Computed values

We ran PBE on CuPtInPb intermetallic (F4̄3m, #216) and found that its cell volume per atom is 20.2 Å³ per atom.
We ran rev-vdW-DF2 on the molybdenum vanadium selenide MoVSe₄ (P6̄m2, #187) (-0.75% equibiaxial strain in (0001)) and found that its net magnetization is 0.13 μB/atom.
When Ni₃Au intermetallic (Imm2, #44) (+1.5% biaxial strain parallel to (010), zero out-of-plane strain) is calculated with EAM (force field), the strain energy is 5.188 meV/atom and the average in-plane stress (tensile positive) is 4.161 GPa.
We ran optB86b-vdW on CoMg (P-6m2) and found that its cell volume per atom is 14.1 Å³ per atom. Measurements on CoMg (Fd-3m) find a volume of 15.57 Å³/atom (diffraction).
When Nb₂Mo₂CP₃ (P3m1, #156) is calculated with PBEsol, the ΔE_f is -0.69 eV atom⁻¹.
When Ti₂CN (P4/mmm, #123) (+3% biaxial strain parallel to (001), zero out-of-plane strain) is calculated with PBEsol, the mean nearest-neighbour distance is 2.125 angstrom, the min. N–1NN distance is 2.125 angstrom and the distance from nitrogen to the furthest atom in its first coordination sphere is 2.187 angstrom.
When the bismuth indium gallium sulfide BiIn₂GaS₆ (R3, #146) is calculated with PBE, the directional harmonic mean hole mass ⟨1/m_h*⟩⁻¹ is 0.744 m₀.
We ran PBEsol on TaWRu3Co3 (P4mm) (-0.75% biaxial strain in the (001) plane) and found that its cell volume per atom is 12.7 Å³ per atom.
We ran PBE on B2 ruthenium aluminide (Pm3̄m, #221) (lattice fixed to that of RuSi) and found that its stiffness matrix element C44 is 156.4 GPa, its Hill-averaged Poisson ratio is 0.291, its v_L (polycrystal) is 7.308 km/s, its transverse wave speed c_T in a polycrystalline solid is 3.967 km/s and its Θ_D (elastic) is 565.4 K. In the lab, unstrained RuAl (Pm-3m) shows a Poisson's ratio of 0.28 (polycrystal, experimental column of Table 8).
When ThNi5 (P6/mmm) is calculated with PET-OMat-S (machine-learned potential) (remark: without LO-TO splitting), the maximum zone-center phonon frequency (no LO-TO splitting) is 312 cm⁻¹.
We ran PW91 on Y₄Pd₄AlBi intermetallic (P4/m, #83) (ε_[100] = -3%, uniaxial) and found that its D(E) averaged from about 0.2 eV below to about 0.2 eV above E_F is 0.580 states/eV per atom and its stress along the uniaxial loading direction (positive for tension) is -2.579 GPa.
When alpha-boron (R3̄m, #166) (-2.4% biaxial strain parallel to (101̄0), zero out-of-plane strain) is calculated with PBEsol, the total (electronic + ionic) dielectric constant is 9.7. In the lab, unstrained B (β-rhombohedral, R-3m) shows a static permittivity of 10.6.
When MgGeO2 (P4mm) is calculated with rev-vdW-DF2, the lattice parameter along the a axis is 3.774 angstrom, the c lattice constant is 4.363 angstrom, the crystal density is 3.445 g/cm3, the mean nearest-neighbour distance is 2.001 angstrom, the min. Mg–1NN distance is 1.968 angstrom and the distance from magnesium to the furthest atom in its first coordination sphere is 1.968 angstrom.
We ran PBEsol on ZrPt3S4Se4 (P2/m) (remark: doubtful: it includes the strain energy of another functional's geometry) and found that its ΔE_f is -0.56 eV atom⁻¹.
We ran LDA on 1T-titanium diselenide and found that its D(E) averaged from about 0.2 eV below to about 0.2 eV above E_F is 0.326 states/eV per atom and its average v_F is 4.255 10⁵ m/s.
When In₃PAs₂ (I4̄m2, #119) is calculated with r2SCAN (remark: without LO-TO splitting), the maximum zone-center phonon frequency (no LO-TO splitting) is 304 cm⁻¹.
We ran PBE on CsCl-type NiMn (lattice fixed to that of NiGa) and found that its net magnetization is 2.18 μB/atom.
When PbGeBr₂I₂ (R3̄m, #166) is calculated with LDA, the directional harmonic mean hole mass ⟨1/m_h*⟩⁻¹ is 0.656 m₀.
We ran r2SCAN on the aluminum gallium magnesium oxide AlGaMgO₄ (R3m, #160) (under 9 GPa) and found that its average electron effective mass is 0.35 m₀.
When ReO3-type tungsten trioxide is calculated with r2SCAN, the cell volume per atom is 13.7 Å³ per atom. In the lab, WO3 (P21/c) shows a volume of 13.22 Å³/atom (diffraction).
We ran LDA on SrCu2As2 (I4/mmm) (on the lattice of SrPd2As2) and found that its computed band gap E_g is 0.00 eV. In experiments on unstrained SrCu2As2 (I4/mmm), the band gap is 0 eV (a metal, no gap).
We ran LDA on the tantalum tungsten molybdenum nitride TaWMoN₃ (R3, #146) (remark: doubtful: it includes the strain energy of another functional's geometry) and found that its ΔE_f is -1.16 eV atom⁻¹.
We ran SevenNet-l3i5 (machine-learned potential) on the hafnium zirconium niobium oxide Hf₂ZrNbO₈ (Pmm2, #25) (ε_[100] = -0.75%, uniaxial) and found that its cell volume per atom is 11.4 Å³ per atom.
When MnNiZn₂ intermetallic (P4/mmm, #123) is calculated with PBE, the net magnetization is 0.76 μB/atom.
We ran MACE-MPA-0 (machine-learned potential) on ordered Hf₀.₂₅Ti₀.₂₅Zr₀.₅O₂ (P1̄, #2) (+3% equibiaxial strain in (001)) and found that its strain energy is 20.83 meV/atom and its average in-plane stress (tensile positive) is 8.598 GPa.
When W6Mo (R-3) (+3% biaxial strain in the (0001) plane) is calculated with EAM (force field), the cell volume per atom is 16.5 Å³ per atom.
We ran PBE+D3(BJ) on ordered GaTe₀.₂₅Se₀.₂₅S₀.₅ (P3m1, #156) and found that its lowest optical phonon frequency at Γ (imaginary shown as negative) is 20.80 cm⁻¹.
When In₂Al₂PBi₃ (Pmm2, #25) is calculated with AM05 (remark: doubtful: it includes the strain energy of another functional's geometry), the ΔE_f is 0.01 eV atom⁻¹.
We ran r2SCAN+D3(BJ) on Ga3AlN4 (R-3m) (+1.5% biaxial strain in the (0001) plane, other dimensions held) and found that its average electron effective mass is 0.26 m₀.
We ran PBEsol on hafnium silicate (P6̄m2, #187) (-3% equibiaxial strain in (0001)) and found that its computed band gap E_g is 4.69 eV. When unstrained HfSiO4 (amorphous) is measured, the band gap is 6.0 eV.
We ran PBEsol on the chromium manganese zinc carbide Cr₃Mn₃Zn₂C₂ (P4̄m2, #115) (remark: doubtful) and found that its D(E) averaged from about 0.2 eV below to about 0.2 eV above E_F is 1.025 states/eV per atom, its electron spin polarization in an energy window around E_F is -7.40 %, its highest spin moment of any atom is 1.953 μ_B and its energy relative to the ordered P4mm structure is 2.448 meV/atom.
We ran PBEsol on the strontium lead titanium oxide Sr₂PbTiO₆ (P4mm, #99) and found that its compression modulus is 79 GPa.